Simulation summary

When a film with its surfaces parallel to the (010) planes of intermetallic CsRbTlBi (about 9 Å thick (on the ordered crystal's own axes), with K for the outermost Rb) is calculated with TM, the work function is 2.18 eV.
We ran DFT (r2SCAN) on the (100) surface of InSn3 (I4/mmm) (9.3 Å film) (remark: doubtful) and found that its work function is 4.23 eV.
When the (100) B11 TiAu surface (P4/nmm, no. 129) (6.6 Å film) is calculated with DFT (r2SCAN), the work function is 3.77 eV.
When the (001) surface of Ca2RhF8 (C2/m) (4.2 Å film) is calculated with DFT (PBEsol), the work function is 7.78 eV.
We ran r2SCAN+D3(BJ) on a sheet of 2H-TaS2 (P63/mmc) (1 layer) and found that its work function is 6.05 eV. In experiments on TaS2 (P63/mmc), the work function is 5.6 eV.
We ran hybrid DFT (HSE06) on an atomically thin sheet of InSb₂Te₄ and found that its work function is 4.63 eV.
When the (100) intermetallic Ni₄Cu₃Zn surface (I4/mmm, no. 139) (9.9 Å film) is calculated with HISS (remark: doubtful: the cells may be in different spin or electronic states, so their differences needn't come from the stated change), the work function is 4.85 eV.
When the (10-10) surface of PdPtGe (palladium platinum germanide) (P6₃mc, no. 186) (10.6 Å film) is calculated with r2SCAN+SOC, the work function is 4.82 eV.